First-principles data

Within PBE+D3, Ga2In6P6AsSb in No. 8 (remark: doubtful: it includes the strain energy of another functional's geometry) is found to have a mixing energy relative to In8P6AsSb and Ga8P6AsSb in the Cm structure of 3.294 meV atom⁻¹. Pt3Ni5Si8 in Cm was studied in LDA, where its electronic DOS in a window of about ±0.4 eV centered on the Fermi energy equals 0.312 states/eV per atom. A (10-10)-oriented surface of 4H-silicon carbide (5.4 Å thick hydrogen-passivated film) was studied in HSEsol, where its computed minimum direct band gap equals 4.114 eV. When bulk SiC (3C, F-43m) is measured, the smallest direct gap is 5.8 eV (X5v-X1c critical point transition, assigned with band calculation, reflectivity). Ti2Cu2Rb2PN3 in No. 42 was studied in PBEsol, where its reciprocal of the direction-averaged inverse hole effective mass equals 0.998 mₑ. Within r²SCAN, a neutral O vacancy (next to 3 La, 3 Lu and 6 O) in La2Y2Lu2O9 in P3m1 (45-atom cell, from the pure elements) is found to have an E_form of 6.66 eV. Within PBEsol, VCoSi in F-43m is found to have a volume per atom of 12.8 Å3/atom. As measured, VCoSi (Pnma) has a volume of 12.23 Å³/atom (293 K, diffraction). Within PBE0, a neutral Mg interstitial in rock-salt MgS in Fm-3m (54-atom cell) is found to have a computed maximum bandgap in the neighbourhood of the Fermi energy of 3.372 eV, a computed energy separation between the highest filled and lowest empty states of 1.062 eV and a largest atomic spin magnetic moment of 0.069 μ_B. A (110)-oriented surface of ordered Hf0.5Zr0.5C in No. 123 (4.6 Å thick layer) was studied in MACE-MPA-0 (machine-learned potential), where its E_surf equals 2.03 J m⁻². A neutral As-on-Al antisite in AlGaPAs in No. 160 (simulation box of 28 atoms) was studied in LDA, where its computed maximum bandgap in the neighbourhood of the Fermi energy equals 0.805 eV and its computed energy separation between the highest filled and lowest empty states equals 0.092 eV. The (010) surface of Co2P in Pnma (3.5 Å film) was studied in PBEsol, where its E_surf equals 2.49 J m⁻². Within PBE, a thin (010)-oriented layer of tin dioxide (approx. thickness 12 Å, S instead of the outermost O) is found to have a mean nearest-neighbour distance of 2.107 Å, a thickness excluding van der Waals radii of 11.83 Å and a separation between a replacement atom and the closest atom in the rest of the thin film of 2.345 Å. Within PBEsol, the neutral N vacancy in hafnium nitride in No. 194 (simulation box of 36 atoms) is found to have an electronic DOS in a window of about ±0.4 eV centered on the Fermi energy of 0.265 states/eV per atom.